{"formula": "Li2VNbO6", "sg": "#148", "xc": "r2SCAN", "remark": "doubtful", "hole mass (harmonic mean over directions) [m_e]": 0.793}
{"formula": "NiCu4Al5", "sg": "#12", "xc": "PBE", "formation energy [eV/atom]": -0.30}
{"formula": "rock-salt AgBr", "sg": "Fm-3m", "case": "at 3 GPa", "xc": "LDA", "calculated band gap [eV]": 0.37, "measured": "AgBr (NaCl structure, Fm-3m) at ambient pressure: band gap = 2.6 eV (298 K)"}
{"formula": "calcium bromide chloride", "sg": "#10", "case": "under biaxial strain of +2.4% in the (001) plane, other dimensions fixed", "xc": "PBEsol", "static dielectric constant": 7.6}
{"formula": "ferberite (iron tungstate)", "sg": "#13", "xc": "r²SCAN+rVV10", "density of states within about 0.4 eV of the Fermi level [states/eV per atom]": 0.407, "spin polarisation near the Fermi level [%]": -99.38, "largest spin moment on one atom [μB]": 3.715, "measured": "ordered moment = 4.75 μB (for Fe, at 30 K, by neutron diffraction, on a powder)"}
{"formula": "Y2Sc2AlN5", "sg": "R3m", "xc": "PET-OMAD-S (machine-learned potential)", "remark": "without LO-TO splitting", "highest zone-center phonon [cm-1]": 648}
{"formula": "SnSSe", "case": "sheet, +2.4% biaxial strain in its plane", "xc": "PBEsol", "mean distance to the nearest neighbour [Å]": 2.651, "height between the outermost atoms [Å]": 2.999, "shortest distance from S to its first shell of neighbours [Å]": 2.622, "longest distance from S to its first shell of neighbours [Å]": 2.622}
{"formula": "cubic MgTi2O4", "case": "under biaxial strain of -2.4% in the (001) plane, other dimensions fixed", "xc": "r2SCAN", "density of states within about 0.4 eV of the Fermi level [states/eV per atom]": 0.541, "energy relative to the unstrained cell [meV/atom]": 17.34, "mean in-plane stress, positive in tension [GPa]": -10.71}
{"formula": "TaSbO5", "sg": "Amm2", "xc": "PBE", "formation energy [eV/atom]": -1.86}
{"formula": "ScMn2", "sg": "#194", "case": "using the TaMn2 cell parameters", "xc": "PBE", "calculated band gap [eV]": 0.00}
{"formula": "Zn8S4Te3Se", "sg": "P3m1", "xc": "PET-OMat-S (machine-learned potential)", "shear modulus (Hill average) [GPa]": 24.91, "Young's modulus (Hill average) [GPa]": 64.75, "elastic constant C11 [GPa]": 89.93, "elastic constant C12 [GPa]": 41.18, "elastic constant C13 [GPa]": 28.80, "elastic constant C33 [GPa]": 108.2}
{"formula": "CoPt2Al", "sg": "#160", "case": "using the CoPt2Ni cell parameters", "xc": "PBEsol", "Drude plasma energy (along c) [eV]": 3.680, "resistivity times mean free path, ρλ (mean over directions) [10⁻¹⁶ Ω m²]": 8.063, "resistivity times mean free path, ρλ (in the basal plane) [10⁻¹⁶ Ω m²]": 6.232, "resistivity times mean free path, ρλ (along c) [10⁻¹⁶ Ω m²]": 19.55}
{"formula": "Fe4Cu13Si4", "sg": "F-43m", "xc": "PBE", "largest spin moment on one atom [μB]": 1.560}
{"formula": "Li2ZnTiH8", "sg": "#2", "case": "[001] axis strained uniaxially by -1.5%", "xc": "PBE", "remark": "doubtful", "electron effective mass [m_e]": 1.49}
{"formula": "FeSi-type cobalt monosilicide", "xc": "PBE", "lowest optical phonon at the zone centre (negative if imaginary) [cm⁻¹]": 176.2}
{"formula": "ordered Hf0.5Zr0.5Se2", "sg": "#115", "xc": "PBE", "volume [Å³/atom]": 24.1}
{"formula": "rhodium silicide", "sg": "#14", "xc": "PBE", "shortest distance from Rh to its first shell of neighbours [Å]": 2.421, "longest distance from Rh to its first shell of neighbours [Å]": 3.019}
{"formula": "SnSb2Te4", "case": "free-standing 2D crystal", "xc": "revPBE+D3", "ionization potential [eV]": 4.65}
{"formula": "ordered In0.5GaAl0.5O3", "sg": "#146", "xc": "HSE06@PBE", "calculated band gap [eV]": 4.33}
{"formula": "CsLiNiF6", "sg": "#216", "xc": "mBJ", "remark": "doubtful", "hole mass (harmonic mean over directions) [m_e]": 3.760}
{"formula": "Mo3TlTe3", "sg": "#176", "case": "[11-20] axis strained uniaxially by -1.5%", "xc": "PET-OMat-S (machine-learned potential)", "volume [Å³/atom]": 26.9, "measured": "unstrained Mo3TlTe3 (P63/m): volume = 25.20 Å³/atom (diffraction)"}
{"formula": "HfSiC2", "sg": "#8", "xc": "PBE", "remark": "doubtful: it includes the strain energy of another functional's geometry", "formation energy [eV/atom]": -0.05}
{"formula": "cubic manganese sesquioxide", "xc": "PBEsol", "lattice constant a [Å]": 9.382, "density [g/cm³]": 5.079, "mean distance to the nearest neighbour [Å]": 1.916, "shortest distance from Mn to another atom [Å]": 1.910, "measured": "a = 9.42 Å (diffraction), density = 4.81 g/cm³ (given as specific gravity)"}
{"formula": "YNi2Si2", "sg": "I4/mmm", "xc": "PBE", "density of states within about 0.2 eV of the Fermi level [states/eV per atom]": 0.607}
{"formula": "NaBiZr2O6", "sg": "#146", "xc": "PBEsol", "elastic Debye temperature [K]": 436.2}
{"formula": "gallium arsenide", "sg": "#186", "case": "using the InAs cell parameters", "xc": "PBE", "calculated band gap [eV]": 0.00, "measured": "unstrained GaAs (F-43m): band gap = 1.4 eV (300 K)"}
{"formula": "Cs2Cd2Cl3I3", "sg": "P-4m2", "xc": "r²SCAN+SOC", "remark": "doubtful: it includes the strain energy of another functional's geometry", "formation energy [eV/atom]": -1.48}
{"formula": "BiSbSe3", "case": "free-standing 2D crystal, +0.75% in-plane biaxial strain", "xc": "r²SCAN+D4", "calculated band gap [eV]": 0.87}
{"formula": "ordered Nb0.5Ta0.5P", "sg": "#187", "case": "[1-100] axis strained uniaxially by -1%", "xc": "PBE", "volume [Å³/atom]": 15.9}
{"formula": "NbW2MoSe8", "sg": "#44", "xc": "GFN1-xTB (tight binding)", "volume [Å³/atom]": 18.7}
{"formula": "HfZr2N3", "sg": "#164", "xc": "PBE", "volume [Å³/atom]": 12.0}
{"formula": "beta-tin nitride", "xc": "PBE", "formation energy [eV/atom]": 0.34}